- Ti2VO6 (space group C2/m): r2SCAN+U+rVV10 mean atomic volume 10.7 A^3/atom
- silver gallium iodide AgGaI4 (space group I-4): r2SCAN mean atomic volume 41.3 A^3/atom
- Sc4Ru3Cu4Zn7 intermetallic (space group P4/mmm): r2SCAN mean atomic volume 14.7 A^3/atom
- cerium zinc arsenide Ce2ZnAs4 (space group P-4m2): PBE mean atomic volume 22.6 A^3/atom
- InAlTe3 (space group Cc): HSEsol mean atomic volume 33.1 A^3/atom
- bismuth mercury telluride Bi2Hg3Te6 (space group P31m): r2SCAN+D4 mean atomic volume 34.4 A^3/atom
- potassium ruthenium bromide KRuBr6 (space group F-43m): r2SCAN mean atomic volume 34.6 A^3/atom
- barium palladium fluoride Ba2PdF6 (space group Cmce): r2SCAN mean atomic volume 16.5 A^3/atom; vs experimental value: volume = 18.02 Å³/atom (diffraction)